Calculated properties

- tantalum tungsten boride (Ta3WB3) (R3m, no. 160), uniaxial [0001] strain of +1.5%: MACE-MPA-0 (machine-learned potential) average volume per atom 12.9 Å³ per atom
- cobalt nickel oxide (CoNiO3) (R-3, no. 148): r²SCAN cell parameter a 4.807 Å, unit cell dimension c 13.11 Å, crystal density 6.289 g/cm^3, mean nearest-neighbour (NN) spacing 1.882 Å
- YHfNi2 (P4/mmm): PBEsol+DMFT calculated VBM–CBM gap 0.00 eV
- C5N4 (R3c, no. 161): rev-vdW-DF2 bulk modulus B_0 10 GPa; vs lab value: bulk modulus 4.4 GPa (equation of state under compression)
- Fe14CoNi intermetallic (I4/mmm, no. 139), +2% biaxial strain parallel to (001), zero out-of-plane strain: GGA-PBEsol (remark: doubtful) elastic strain energy 9.633 meV atom⁻¹
- C18H4Cl4As4S4 (P-1, no. 2), 2 GPa: HSE06+D3(BJ) average volume per atom 14.0 Å³ per atom
- GaIn5N3As3 (P3m1, no. 156): GGA-PBEsol calculated VBM–CBM gap 0.00 eV
- tantalum chromium aluminum carbide (TaCr3Al2C2) (P3m1, no. 156): AM05 formation energy from the elements -0.24 eV atom⁻¹
- InNaAsH (P63mc, no. 186): GGA-PBEsol Debye temperature derived from elastic moduli 255.6 K
- RbMgLiTe2 (I-4m2): PET-MAD-S 1.6 (machine-learned potential) average volume per atom 32.1 Å³ per atom
- ZnIn2Se4 (R3m), +2% biaxial strain in the (0001) plane: HSE06+D3 calculated minimum direct band gap 0.767 eV, elastic strain energy 6.777 meV atom⁻¹, mean biaxial stress (tension positive) 2.088 GPa; vs lab value: unstrained ZnIn2Se4 (alloy, I-42m): smallest direct gap 1.82 eV
- Fe2AgSbTe4 (Aem2, no. 39): PBEsol+DMFT (remark: not the ground state) calculated VBM–CBM gap 0.00 eV
- C20H14F4O4 (P-1, no. 2), 1 GPa: r2SCAN+D3(BJ) lowest optical phonon frequency at Γ (imaginary shown as negative) 40.93 cm⁻¹
- Ba3CdO4 (Cmmm): HSE crystal density 6.233 g/cm^3, b lattice parameter 10.23 Å, unit cell dimension c 3.960 Å, average nearest-neighbor distance at the 6-coordinate Cd site 2.665 Å
- TiSSe, freestanding sheet: GGA-PBEsol cell parameter a 3.414 Å, mean nearest-neighbour (NN) spacing 2.443 Å, thickness excluding van der Waals radii 2.969 Å, distance from sulfur to the closest atom in its first coordination shell 2.387 Å, longest S–neighbour distance in the first coordination sphere 2.387 Å
- Sn2BiSbTe5 (P1): PET-OMat-S (machine-learned potential) average volume per atom 35.7 Å³ per atom
- IrCo5 intermetallic (P-62m, no. 189), shear strain of +2.4% between the [1-100] and [0001] directions: DFT-LDA magnetization M 1.09 μB per atom
- lutetium indium oxide (LuInO3) (R3c, no. 161): GGA-PBEsol electron effective mass 0.31 m0
- scandium chromium boride (ScCr2B6) (P6/mmm, no. 191): GGA-PBEsol N(E) within ~0.4 eV of E_F 0.527 states/eV per atom, spin polarization around the Fermi energy 41.06 %, Hill shear modulus 208.7 GPa, VRH-averaged elastic modulus E 490.0 GPa, elastic stiffness constant C11 579.3 GPa, elastic stiffness constant C12 120.2 GPa
- cesium barium phosphide (CsBaP) (F-43m, no. 216): DFT-LDA electron effective mass 0.26 m0
- scandium chromium gold carbide (Sc2CrAuC) (Cmmm, no. 65), uud spin arrangement: DFT-LDA (remark: doubtful: it includes the strain energy of another functional's geometry) energy relative to the ferromagnetically initialized state 7.087 meV per Cr atom
- tin iron hydride (SnFeH) (Pmma, no. 51): HISS calculated VBM–CBM gap 0.00 eV
- ordered In0.75Al0.25P0.5Sb0.5 (Amm2, no. 38), uniaxial [100] strain of +1%: r²SCAN elastic strain energy 0.704 meV atom⁻¹, uniaxial stress σ (positive in tension) 0.794 GPa
- Sr4O2TeSe (Amm2): r2SCAN+rVV10 threshold energy for strong absorption (10 per micrometer) 3.703 eV, R(589 nm) 15.62 %, n(589 nm) 2.307, k (589 nm) 0.003, n(193 nm) 1.756, k (193 nm) 1.616